DFT results

Q: What does r2SCAN give for Ti4TaN4 (I4/m)?
A: The atomic volume is 11 Å3/atom.

Task: estimate the r2SCAN result for PaPd2Sn (Fm-3m).
Answer: atomic volume 20 Å3/atom

Experimentally, UCo5 (R-3m) has a volume of 13.32 Å³/atom (diffraction).
Task: estimate the r2SCAN result for UCo5 (R-3m) (spin-paired calculation).
Answer: atomic volume 12 Å3/atom

Task: estimate the r2SCAN result for Y12Co6Cu (Im-3).
Answer: atomic volume 24 Å3/atom

In experiments on Ba2ZnSb2 (Ibam), the volume is 35.37 Å³/atom (200 K, diffraction).
Task: estimate the HSEsol result for Ba2ZnSb2 (Ibam).
Answer: atomic volume 35 Å3/atom

Q: What does r2SCAN give for CuAl8 (I4/mmm)?
A: The atomic volume is 15 Å3/atom.

Task: estimate the r²SCAN+U result for CrTiO4 (I4_1md).
Answer: atomic volume 10 Å3/atom

Q: What does r2SCAN give for Hf2ZnC (P63/mmc)?
A: The atomic volume is 16 Å3/atom.

Q: What does r2SCAN give for ZrMo7 (Im-3m)?
A: The atomic volume is 16 Å3/atom.

Task: estimate the r2SCAN result for V2GaC (P6_3/mmc).
Answer: atomic volume 12 Å3/atom

Q: What does r2SCAN give for Sc5Ni2Bi (I4/mcm) (spin-paired calculation)?
A: The atomic volume is 20 Å3/atom.

Q: What does r2SCAN give for TiMoN2 (P-6m2)?
A: The atomic volume is 10 Å3/atom.

Measurements on Ti (P63/mmc) find a volume of 17.66 Å³/atom (diffraction).
Task: estimate the r2SCAN result for Ti (P6/mmm) (spin-paired calculation).
Answer: atomic volume 17 Å3/atom

Task: estimate the rev-vdW-DF2 result for PtSe (R-3m).
Answer: atomic volume 20 Å3/atom

Q: What does r2SCAN give for Cs3LiPb4 (Cmcm)?
A: The atomic volume is 43 Å3/atom.

Measurements on NaC2H3N4·2H2O (Pnma) find a volume of 9.27 Å³/atom (293 K, diffraction).
Task: estimate the r²SCAN+rVV10 result for NaC2H3N4·2H2O (Pnma).
Answer: atomic volume 9 Å3/atom

Task: estimate the r2SCAN result for RhCu8 (I4/mmm).
Answer: atomic volume 12 Å3/atom

Q: What does r²SCAN0 give for CuRhTe4 (P2/m)?
A: The atomic volume is 26 Å3/atom.

As measured, FeAl (Pm-3m) has a volume of 12.32 Å³/atom (diffraction).
Task: estimate the r2SCAN result for FeAl (P4/mmm).
Answer: atomic volume 13 Å3/atom

Q: What does r2SCAN give for Ti2MoAu (Fm-3m)?
A: The atomic volume is 16 Å3/atom.

Task: estimate the r²SCAN+rVV10 result for Ba4SnS5 (Cm).
Answer: atomic volume 31 Å3/atom

Measurements on ZrPdSn (F-43m) find a volume of 21.05 Å³/atom (diffraction).
Q: What does r²SCAN+rVV10 give for ZrPdSn (F-43m)?
A: The atomic volume is 21 Å3/atom.

Q: What does r2SCAN give for LiCo4As12 (Im-3)?
A: The atomic volume is 16 Å3/atom.

Task: estimate the r2SCAN result for Ti2NbSi (P42/n).
Answer: atomic volume 17 Å3/atom